| Crystal | Space group | System | measured | Theory | Remark | Volume per atom [Å3/atom] |
|---|---|---|---|---|---|---|
| TaNi2B4 | Immm, no. 71 | - | - | HSE03 | - | 8.5 |
| scandium digermanide (ScGe2) | Cmcm, no. 63 | - | - | PET-MAD-S 1.6 (machine-learned potential) | - | 18.4 |
| Ga2AlN3 | P3m1 | -1% biaxial strain in the (0001) plane | - | HSE06 hybrid DFT | - | 10.9 |
| KSnAs | P6_3mc, no. 186 | +2% biaxial strain in the (10-10) plane | unstrained KSnAs (P63mc): volume 31.13 Å³/atom (diffraction) | PET-MAD-S 1.6 (machine-learned potential) | - | 32.3 |
| V5Ni | P63/mmc | - | - | MEAM (force field) | - | 13.6 |
| Ga2CrTeO8 | Cmmm, no. 65 | +2.4% biaxial strain in the (001) plane | - | TM | doubtful: the cell isn't fully relaxed | 10.7 |
| Ta3Ti2W3 | Immm, no. 71 | -0.8% uniaxial strain along [001] | - | HISS | - | 16.8 |
| NpAsTe | P4/nmm, no. 129 | - | - | BEEF-vdW | - | 26.1 |
| MgAl2Se4 | P-42m, no. 111 | P222 order | - | HSE06 hybrid DFT | - | 25.3 |
| Ga3PAsSb | P3m1, no. 156 | P3m1 order with 17% unlike pairs | - | r2SCAN meta-GGA | - | 23.9 |
| BaLa2MgS5 | I4/mcm, no. 140 | +1% uniaxial strain along [110] | - | DFT (PBEsol) | - | 24.1 |
| TlIrCrO6 | P312, no. 149 | - | - | SevenNet-0 (machine-learned potential) | - | 12.4 |
| PtCo5Ni4 | P3m1, no. 156 | - | - | DFT (PBEsol) | - | 11.0 |
| ScAgCu2F8 | I-4, no. 82 | - | - | DFT (PBEsol) | - | 12.1 |
| Ca2Au2Ga3Al | Cm, no. 8 | at 8 GPa | - | DFT (PBEsol) | - | 17.8 |
| V6TeSe | P3, no. 143 | at 3 GPa | - | DFT (PBEsol) | - | 13.3 |
| MoIrNi | P2_1/m, no. 11 | -1% biaxial strain in the (001) plane | - | HSE06 hybrid DFT | - | 13.1 |
| C4H8N2O2Se | P-1, no. 2 | -1.5% uniaxial strain along [010] | - | HSE06+D3 | - | 9.8 |
| MgCd2Cl6 | C2/m, no. 12 | - | - | r2SCAN+rVV10 | - | 23.9 |
| MgCeNi2P2 | P-3m1, no. 164 | - | - | SevenNet-l3i5 (machine-learned potential) | - | 15.5 |
| LaMn2GeSi | I4mm | +0.5% biaxial strain in the (001) plane | - | PET-OMat-S (machine-learned potential) | - | 17.7 |
| TaNbPt3 | P4mm, no. 99 | - | - | r2SCAN meta-GGA | - | 16.5 |
| TaRu4Au | F-43m, no. 216 | - | - | DFT (PBEsol) | - | 15.1 |
| zinc selenide (ZnSe) | P6_3mc, no. 186 | -0.8% uniaxial strain along [11-20] | unstrained ZnSe (F-43m): volume 22.76 Å³/atom (diffraction) | Stillinger-Weber (force field) | - | 22.7 |
| manganese monogermanide (MnGe) | Pm-3m, no. 221 | - | - | r2SCAN-L | - | 12.5 |
| In4GeO3 | I4/mmm, no. 139 | - | - | MACE-MPA-0 (machine-learned potential) | - | 17.2 |
| FeV2S4 | C2/m, no. 12 | - | - | DFT-LDA | - | 13.4 |
| Cr3Ni | Pm-3n, no. 223 | +1% biaxial strain in the (001) plane | - | PET-OMat-S (machine-learned potential) | - | 11.5 |
| MgZnNa4Si2Se8 | Amm2, no. 38 | at 1 GPa | - | HSE06 hybrid DFT | - | 26.2 |
| BiNbO4 | P-1 | +0.5% biaxial strain in the (010) plane | unstrained BiNbO4 (P-1): volume 13.55 Å³/atom (diffraction) | DFT (PBEsol) | - | 13.5 |
| Zr2TiGe2 | P4/mbm, no. 127 | - | - | r2SCAN meta-GGA | - | 18.5 |
| Zr2Ti2Ru3N7 | R3m | -0.5% biaxial strain in the (0001) plane | - | PET-MAD-S 1.6 (machine-learned potential) | - | 10.2 |